Computed values

* NaInSi2O6 pyroxene: DFT-r2SCAN pressure coefficient dω/dp of the highest optical phonon 5.6 cm-1/GPa, Grüneisen parameter γi of the highest-wavenumber mode 0.57, minimum phonon Gruneisen parameter with a low-frequency cutoff of 50 cm-1 -0.7, incompressibility 107 GPa [measured: bulk modulus = 109 GPa (single crystal, single-crystal X-ray diffraction in a diamond anvil cell to 7.83 GPa)]
* hexagonal Sm3MnAlS7 in P63, no. 173: r2SCAN and HSE06 centre of the most intense infrared absorption band 172 cm^-1, absolute infrared intensity of the most intense band 868 km/mol, sum of IR intensities 6052 km/mol, largest ωLO among the polar modes 496 cm^-1